{"formula": "Cu1 Mn1 O2", "sg": "C2/m, #12", "case": "+1.5% uniaxial strain along [010], other dimensions held", "xc": "DFT-PBE", "largest spin moment on one atom [μB]": 3.662, "experiment": "unstrained Cu1 Mn1 O2 (C2/m): ordered moment = 3.03 μB (for Mn, 4 K, neutron powder diffraction)"}
{"formula": "Co2 O7 Re2", "sg": "R-3m, #166", "xc": "DFT-r2SCAN", "largest spin moment on one atom [μB]": 2.730}
{"formula": "Cu1 In2 O6 Sn1", "sg": "P-6m2, #187", "case": "at 10 GPa", "xc": "DFT-r2SCAN", "largest spin moment on one atom [μB]": 0.715}
{"formula": "Ge4 La1 Ni9", "sg": "I4/mcm, #140", "xc": "DFT-PBE", "largest spin moment on one atom [μB]": 0.000}
{"formula": "Cs2 Mn1 O3 Rb1", "sg": "P2_12_12_1, #19", "xc": "DFT-r2SCAN", "largest spin moment on one atom [μB]": 3.490}
{"formula": "K2SrMn2F8", "sg": "R-3m", "xc": "DFT-r2SCAN", "largest spin moment on one atom [μB]": 4.540}
{"formula": "rhombohedral LaFeO3", "sg": "R-3c", "case": "-4.5% biaxial strain in the (0001) plane, other dimensions held", "xc": "DFT-PBE", "remark": "doubtful", "largest spin moment on one atom [μB]": 2.313, "energy relative to the unstrained cell [meV/atom]": 104.5, "experiment": "unstrained LaFeO3 (Pnma): ordered moment = 3.77 μB (powder, for Fe, time-of-flight neutron diffraction)"}
{"formula": "Co2 O7 Os2", "sg": "Fd-3m, #227", "xc": "DFT-r2SCAN", "largest spin moment on one atom [μB]": 2.660}
{"formula": "Co6 Eu12 In1", "sg": "Im-3, #204", "xc": "PBE+U", "largest spin moment on one atom [μB]": 6.840}
{"formula": "Mn3 Na1 O12 Ru4", "sg": "Im-3, #204", "xc": "PBE+U", "largest spin moment on one atom [μB]": 4.190}
{"formula": "Mn1 O3 Zr1", "sg": "R-3, #148", "case": "+1.6% uniaxial strain along [1-100]", "xc": "DFT-PBE", "largest spin moment on one atom [μB]": 4.407}
{"formula": "Co3O4 (cobalt(II,III) oxide)", "sg": "Fd-3m, #227", "case": "at 4.5 GPa", "xc": "DFT-HSE06", "largest spin moment on one atom [μB]": 2.640, "experiment": "Co3O4 (normal spinel, Fd-3m) at ambient pressure: ordered moment = 3.02 μB (for Co)"}
{"formula": "B2 cobalt aluminide", "sg": "Pm-3m, #221", "xc": "DFT-PBE", "remark": "doubtful", "largest spin moment on one atom [μB]": 0.000}
{"formula": "Nb1 O4 V1", "sg": "I-4m2, #119", "case": "spins alternating (101) planes", "xc": "HSEsol", "largest spin moment on one atom [μB]": 1.481}
{"formula": "corundum V2O3", "sg": "R-3c", "case": "+1.5% shear strain between [0001] and [1-100]", "xc": "DFT-PBEsol", "largest spin moment on one atom [μB]": 1.018, "energy relative to the unstrained cell [meV/atom]": 1.080, "shear stress [GPa]": 2.478, "experiment": "unstrained V2O3 (R-3c): ordered moment = 1.2 μB (for V)"}
{"formula": "Al1 Co2 W1", "sg": "Fm-3m, #225", "case": "spins ferromagnetic", "xc": "DFT-PBEsol", "largest spin moment on one atom [μB]": 0.830}